Crystal	Space group	Case	Functional	Remark	Result	expt.
Cd3HgSe4	Pm	-	r2SCAN+D4	-	computed largest Eg near the Fermi energy 0.606 eV; computed energy gap between occupied and unoccupied states 0.606 eV	-
SrHfO3	R-3	neutral interstitial Hf, 30-atom supercell	DD-RSH-CAM	-	computed largest Eg near the Fermi energy 4.125 eV	undoped SrHfO3 (cubic perovskite, Pm-3m): band gap 6.1 eV
NaAgTl2F6	R3	In replacing Tl (6-fold site), 1/6 substitution	r2SCAN50	-	computed largest Eg near the Fermi energy 6.718 eV; computed energy gap between occupied and unoccupied states 6.718 eV	-
Al4As3Sb	Amm2	-	GGA-PBEsol	-	computed largest Eg near the Fermi energy 0.845 eV; computed energy gap between occupied and unoccupied states 0.845 eV	-
SnGe5Se3Te3	Cm	In replacing Ge (site 2 of 5), 6.67% In doping	HSE	-	computed largest Eg near the Fermi energy 0.301 eV; computed energy gap between occupied and unoccupied states 0.000 eV	-
Cd6S5Se	P2/m	Te replacing Se, 1/4 substitution	HISS	-	computed largest Eg near the Fermi energy 0.960 eV; computed energy gap between occupied and unoccupied states 0.960 eV	-
Cd4SeTe3	Pc	As replacing Te (site 2 of 3), 1/12 substitution	GGA-PBEsol	-	computed largest Eg near the Fermi energy 0.356 eV; computed energy gap between occupied and unoccupied states 0.000 eV	-
YVO3	Pnma	-	B3PW91	-	computed largest Eg near the Fermi energy 2.392 eV; computed energy gap between occupied and unoccupied states 2.392 eV; maximum spin magnetic moment on a single atom 1.842 μ_B	band gap 1.5 eV (orthorhombic perovskite, G-type spin and C-type orbital order, single crystal, 10 K, reflectivity with Kramers-Kronig analysis), ordered moment 1.72 μB (for V, at 10 K, by neutron diffraction, on a single crystal)
V2O5	P21/c	N substituting for O (site 3 of 3), 5% N	HSE06+D3(BJ)	doubtful	computed largest Eg near the Fermi energy 2.408 eV	undoped V2O5 (orthorhombic, Pmmn): optical gap 2.2 eV (single crystal, optical absorption edge)
CuAu-ordered CuInS2	P-4m2	Hf substituting for In, 1 in 8	r²SCAN	-	computed largest Eg near the Fermi energy 0.522 eV; computed energy gap between occupied and unoccupied states 0.000 eV	undoped CuInS2 (chalcopyrite): band gap 1.5 eV (direct, rounded value)
CsRbLi4As2	Pmm2	Mg substituting for Li (site 1 of 2), 1 in 16	SG4	-	computed largest Eg near the Fermi energy 0.416 eV; computed energy gap between occupied and unoccupied states 0.000 eV	-
InGa4N5	Imm2	-	LAK	-	computed largest Eg near the Fermi energy 1.780 eV; computed energy gap between occupied and unoccupied states 1.780 eV	InGa4N5 (alloy, P63mc): band gap 2.58 eV (film, 51 nm, band-edge photoluminescence peak)
ScCr2AlO6	R3	neutral interstitial Sc, 40-atom supercell	HSE	-	computed largest Eg near the Fermi energy 1.598 eV; computed energy gap between occupied and unoccupied states 0.309 eV; M_tot per cell 21 μ_B; maximum spin magnetic moment on a single atom 2.748 μ_B	-
BaPbHf2O6	Amm2	neutral O vacancy (2-fold site), 30-atom supercell	HSE	-	computed largest Eg near the Fermi energy 2.031 eV; computed energy gap between occupied and unoccupied states 1.543 eV	-
Rb3ScBr6	R-3	Se replacing Br, 1/18 substitution	DD-RSH-CAM	doubtful	computed largest Eg near the Fermi energy 3.714 eV	-
CsC2O2	C2/m	N substituting for C, 1 in 16	HSEsol	-	computed largest Eg near the Fermi energy 2.097 eV; computed energy gap between occupied and unoccupied states 2.097 eV; M_tot per cell 1 μ_B; maximum spin magnetic moment on a single atom 0.203 μ_B	-
SrBeSbH	P3m1	-	HSE	-	computed largest Eg near the Fermi energy 1.962 eV; computed energy gap between occupied and unoccupied states 1.962 eV	-
WO3	P63/mcm	neutral W vacancy, 24-atom cell	HSE	-	computed largest Eg near the Fermi energy 1.644 eV; computed energy gap between occupied and unoccupied states 1.644 eV; M_tot per cell 4 μ_B; maximum spin magnetic moment on a single atom 0.827 μ_B	undoped WO3 (monoclinic I (γ-WO3), P21/c): band gap 2.71 eV (powder, quasi-cubic crystals, mixed {002}, {200}, {020} facets)
PbZnS2	P3m1	-	AK13	-	computed largest Eg near the Fermi energy 0.683 eV; computed energy gap between occupied and unoccupied states 0.683 eV	-
AgNCO	Cmcm	-	HSE06+D3(BJ)	-	computed largest Eg near the Fermi energy 3.480 eV; computed energy gap between occupied and unoccupied states 3.480 eV	optical gap 4.0 eV (optical)
Na2AcSbTe4	P2/m	Br substituting for Te (next to 1 Ac, 3 Na and 2 Sb), 1 in 16	GGA-PBEsol	-	computed largest Eg near the Fermi energy 0.722 eV; computed energy gap between occupied and unoccupied states 0.000 eV	-
In2Al5Sb7	Imm2	neutral antisite Al on the In sublattice, 28-atom supercell	HSE	-	computed largest Eg near the Fermi energy 1.627 eV; computed energy gap between occupied and unoccupied states 1.627 eV	-
SiO2	C2	-	PBEsol+SOC	-	computed largest Eg near the Fermi energy 5.759 eV; computed energy gap between occupied and unoccupied states 5.759 eV	SiO2 (phase not stated): band gap 9.0 eV (indirect)
Mg2CrCo3S8	R-3m	neutral Mg vacancy, 28-atom cell	HSE	not the ground state; doubtful: the moment doesn't fit the electron count, so bands are partly filled on this k-mesh	computed largest Eg near the Fermi energy 1.238 eV; computed energy gap between occupied and unoccupied states 0.000 eV; M_tot per cell 4.5 μ_B; maximum spin magnetic moment on a single atom 3.010 μ_B	-